Calculated properties

r²SCAN+D3(BJ) run on CsKAg2O4 (cesium potassium silver oxide) [C2, No. 5], under biaxial strain of -2% in the (001) plane finished: volume = 21.4 Å³ per atom
DFT-r2SCAN run on kesterite-type Cu2ZnSiS4 finished: volume = 17.9 Å³ per atom [experiment: Cu2ZnSiS4 (Pmn21): volume 18.26 Å³/atom (296 K, diffraction)]
DFT-HSE06 run on Cs2MoOBr5 [I4mm, No. 107] finished: volume = 36.2 Å³ per atom
DFT-r2SCAN run on Ag2HgGeTe4 [I-42m, No. 121] finished: volume = 32.3 Å³ per atom
DFT-r2SCAN run on intermetallic TaNbWRu3 [Pm, No. 6] finished: volume = 15.4 Å³ per atom
PET-MAD-S 1.6+D3(BJ) (machine-learned potential) run on rock-salt RaSe [Fm-3m, No. 225] finished: volume = 40.0 Å³ per atom
MACE-MPA-0 (machine-learned potential) run on Sr2Ag2AsPO8 [Amm2, No. 38] finished: volume = 15.3 Å³ per atom
DFT-HSE06 run on KNa2POS3 [Cm, No. 8], under 0.5 GPa pressure finished: volume = 21.9 Å³ per atom
DFT-PBEsol run on SnSi4C [Imm2, No. 44], under 4 GPa pressure finished: volume = 17.6 Å³ per atom
PBEsol+U run on intermetallic EuCa2Zn2 [Cmmm, No. 65] finished: volume = 29.5 Å³ per atom
TPSS run on Cs2Pb2STe2 [C2/m, No. 12] finished: volume = 46.1 Å³ per atom
HISS run on IrO2 [P42/mnm], +2% uniaxial strain along [100] finished: volume = 10.3 Å³ per atom [experiment: unstrained IrO2 (P42/mnm): volume 10.68 Å³/atom (diffraction)]
DFT (LDA) run on Rb3KO2 [P-4m2] finished: volume = 22.5 Å³ per atom
MACE-MPA-0 (machine-learned potential) run on intermetallic CoSn4 [Ccce, No. 68] finished: volume = 22.6 Å³ per atom
DFT-r2SCAN run on baddeleyite-type NbNO [P21/c] finished: volume = 10.7 Å³ per atom [experiment: volume 10.65 Å³/atom (diffraction)]
DFT-r2SCAN run on ordered Ge0.25Si0.75 [C2/m, No. 12] finished: volume = 20.7 Å³ per atom
DFT-r2SCAN run on HfZr2C3 (hafnium zirconium carbide) [P3m1, No. 156], under biaxial strain of +0.8% in the (0001) plane finished: volume = 16.4 Å³ per atom
r²SCAN+SOC run on K2PtSb2 [Cmcm] finished: volume = 32.8 Å³ per atom
r²SCAN+SOC run on Tl2CdZnF6 (thallium cadmium zinc fluoride) [P4/mmm, No. 123], under biaxial strain of -1.2% in the (001) plane finished: volume = 15.4 Å³ per atom
PET-OMAD-S (machine-learned potential) run on Cu6AsN [Fm-3m, No. 225] finished: volume = 17.7 Å³ per atom
DFT-r2SCAN run on BaSnO2 (barium tin oxide) [Pmmn, No. 59] finished: volume = 24.4 Å³ per atom
SCAN+rVV10 run on NbSe2 (niobium selenide) [C2/m, No. 12] finished: volume = 21.9 Å³ per atom [experiment: NbSe2 (P-6m2): volume 22.24 Å³/atom (diffraction)]
PET-OMAD-S (machine-learned potential) run on Cd2Hg2SeTe3 [R3m, No. 160] finished: volume = 33.0 Å³ per atom
SevenNet-0 (machine-learned potential) run on Sr3PbO4 (strontium lead oxide) [Pm-3m, No. 221] finished: volume = 17.8 Å³ per atom